With r²SCAN, we obtain for the (11-20) surface of MgY2C2 (space group P-6m2) (5.6 Å film) (remark: doubtful: it includes the strain energy of another functional's geometry) a surface energy of 1.4 J/m2.

Calculations on the (112̄0) facet of SnGeSeTe (space group R3m, No. 160) (thickness t = 6.3 Å) with SevenNet-l3i5 (machine-learned potential) yield a surface energy of 0.3 J/m2.

Calculations on a neutral Hf antisite on the Mg site (6-fold site) in Mg₄HfZrO₈ (space group C2/m, No. 12) (28 atoms per supercell, pure elements as reference) with vdW-DF2 (remark: doubtful: it includes the strain energy of another functional's geometry) yield a formation energy of 2.2 eV.

Calculations on the (101̄1) facet of ilmenite-type KSbO₃ (thickness t = 13.6 Å) with GGA-PBEsol yield a calculated band gap of 2.5 eV.

Calculations on the (001) facet of ThRu₂B₂ (space group Fddd, No. 70) (thickness t = 10.0 Å) with GGA-PBEsol yield a surface energy of 2.4 J/m2.

With PET-OMAD-S (machine-learned potential), we obtain for Sn₃S₂Se₃Te (space group Cm, No. 8) (remark: doubtful: it includes the strain energy of another functional's geometry) a formation energy of -0.3 eV/atom.

Calculations on the (110) surface of TiVGe4 (space group F222) (6.5 Å film) with LDA yield a density of states within about 0.2 eV of the Fermi level of 0.670 states/eV per atom.

With GGA-PBE, we obtain for a neutral Zn vacancy (site 4 of 6) in Zn6S5Se (space group P3m1) (36-atom cell) (remark: doubtful: the moment doesn't fit the electron count, so bands are partly filled on this k-mesh) a net spin moment of the cell of 0.949 μB and a largest spin moment on one atom of 0.110 μB.

Calculations on rock-salt ScN (space group Fm-3m) with GGA-PBE yield a volume of 12 Å³/atom. In experiments on it, the volume is 11.39 Å³/atom (diffraction).

With GGA-PBE, we obtain for CoNiCu (space group P3m1, No. 156) a magnetic moment of 0.7 μB/atom.

Calculations on the (101̄1) facet of Sn₄As₃ (space group R3̄m, No. 166) (thickness t = 3.6 Å) with PET-OMat-S (machine-learned potential) yield a surface energy of 0.5 J/m2.

With GGA-PBE, we obtain for Pt2GeSi (space group P21/m) a density of states within about 0.4 eV of the Fermi level of 0.260 states/eV per atom.

With PW91, we obtain for HgPb₂Sn (space group Cm, No. 8) a calculated band gap of 0.0 eV.

With r²SCAN+rVV10, we obtain for a 2D sheet of GeSb₂Te₄ (space group R3m, No. 160) (number of layers: 1) (remark: doubtful) an ionization potential of 5.2 eV.

With GGA-PBEsol, we obtain for Sn₂Si₃C₄Ge (space group R3m, No. 160) a volume of 14 Å³/atom.

With r²SCAN, we obtain for a neutral vacant C site in Sc₂CO (space group R3̄m, No. 166) (28 atoms/cell) a density of states within about 0.4 eV of the Fermi level of 0.182 states/eV per atom.